intermetallic CaFe3Co2 (P6/mmm, #191) by r²SCAN => site magnetic moment (max.) 2.91 μ_B, μ0M 1.51 T, absolute DOS spin polarization at EF 56 %, magnetic energy difference ΔE = E_other − EFM (lowest-energy other order) 113 meV per magnetic atom
RaTa18Mo16As4 (radium tantalum molybdenum arsenide) (P4/mmm, #123) by r2SCAN+rVV10 => volume per atom 17.8 Å³/atom
intermetallic Pd3Hg7 (Immm, #71) by r²SCAN => compression modulus 61 GPa
Co18Au20Ge3 (cobalt gold germanide) (I4/mmm, #139), (001) slab, slab: large by learned potential, on a structure that it relaxed and DFT didn't => C adsorption energy from a machine-learned potential (geometry optimized with that potential, not DFT) 4.20 eV, adsorption energy of CH3 predicted by a machine-learned interatomic potential on its own optimized structure, with no DFT optimization 1.12 eV, machine-learning force field (MLFF) ΔE_ads(C) − ΔE_ads(CH3) after MLFF relaxation with no DFT refinement 3.08 eV
Pd2CuAl (Fm-3m) by r²SCAN => volume per atom 13.6 Å³/atom
calcium diboride (P6/mmm, #191) by r2SCAN+rVV10 => net magnetic moment μ 0.00 μB/atom
Li2Co5O10 (lithium cobalt oxide) (C2/m, #12), (001) slab by RPBE (remark: relaxed again to a volume 10% larger than its try's) => energy of oxygen adsorption with the revised Perdew–Burke–Ernzerhof (RPBE) functional 3.40 eV
CsAlSi (cesium aluminum silicide) (P4/nmm, #129) by r²SCAN => compression modulus 17 GPa
CaGe2O5 (P-1, #2) by HSE => calculated VBM–CBM gap 4.56 eV
YbSnCl4 (P2/m) by r²SCAN => volume per atom 30.1 Å³/atom
LuVO3 (lutetium vanadium oxide) (Pnma, #62) by r²SCAN => net magnetic moment μ 0.40 μB/atom
Na3GaSiO5 (Pna21) by HSE => calculated lowest direct bandgap 4.86 eV, calculated E_gap with SO coupling 4.86 eV
TaMnSb (tantalum manganese antimonide) (F-43m, #216), (210) slab by r²SCAN => WF 3.83 eV
ordered Cd0.2Zn0.8O(150) surface (Pna21, #33) by r²SCAN => surface energy per unit area 1.05 J m-2
CsAl2Hf2F15 (C2) by r²SCAN => volume per atom 15.0 Å³/atom
Be2ZrTiTe2 (beryllium zirconium titanium telluride) (Amm2, #38) by r2SCAN+rVV10 => volume per atom 19.5 Å³/atom
intermetallic V5Mn4Fe (R-3m, #166) by r²SCAN => E_f -0.20 eV per atom
Be3Ba4SiO6N2 (Pmna, #53) by r2SCAN+rVV10 => modulus of rigidity 39 GPa, Young's modulus of elasticity 105 GPa
MgMoN2 (magnesium molybdenum nitride) (P63/mmc, #194) by mBJ => calculated mBJ band gap indirectness (E_dir − Eg) 0.94 eV
intermetallic Re2Ga3 (I4/mmm, #139) by optB86b-vdW => net magnetic moment μ 0.00 μB/atom
NiFe2InTe3 (nickel iron indium telluride) (C2/m, #12) by r2SCAN, with faces that a learned potential relaxed and DFT didn't => E_form of a 5 nm particle from MLFF-relaxed slabs not re-relaxed in DFT -0.055 eV per atom
Ba2TiTaO6 (Fm-3m), (100) surface by r²SCAN => surface energy per unit area 1.22 J m-2
Nd28C2O41 (P-1, #2) by r²SCAN (remark: 4f moments left out) => net magnetic moment μ 0.00 μB/atom
Ti2Si2O7 (C2/m, #12), neutral Ti vacancy defect (Vac_Ti) by r2SCAN+U => change in net spin moment caused by a single vacancy 0.00 μ_B
Al15Cu16AsTe16S16 (P1, #1), non-spin-polarized by B3LYP => calculated density 4.38 g/cm³
CuTcO4 (copper technetium oxide) (Pbcn, #60), (001) slab by r2SCAN+U+rVV10 => surface energy per unit area 0.56 J m-2
Sn3Pb3Se5S (Cm, #8) by vdW-DF3-opt2 => net magnetic moment μ 0.00 μB/atom
CsSnCl3 (Pnma) by r2SCAN+rVV10 => volume per atom 33.3 Å³/atom; vs measured: CsSnCl3 (Pm-3m): volume 33.35 Å³/atom (diffraction)
TiNb4Se10 (titanium niobium selenide) (Pm, #6) by r2SCAN+rVV10 => calculated density 4.96 g/cm³, formation energy with respect to competing phases 99 meV atom⁻¹, cohesive energy 4.90 eV per atom
Al7Ge6Si3Te8 (R3m) by optB86b-vdW => calculated density 4.28 g/cm³, formation energy with respect to competing phases 67 meV atom⁻¹, N(EF) 0.15 per eV per atom
HfTa3 (Fm-3m), (210) surface by r2SCAN+rVV10 => WF 4.06 eV
zinc silicon phosphide (Pca21, #29), temperature: 300, carriers: electrons, doping: 19 by AMSET in r2SCAN => Seebeck coefficient calculated with AMSET at 300 K and an electron concentration of 10¹⁹ cm⁻³ -276 μV K⁻¹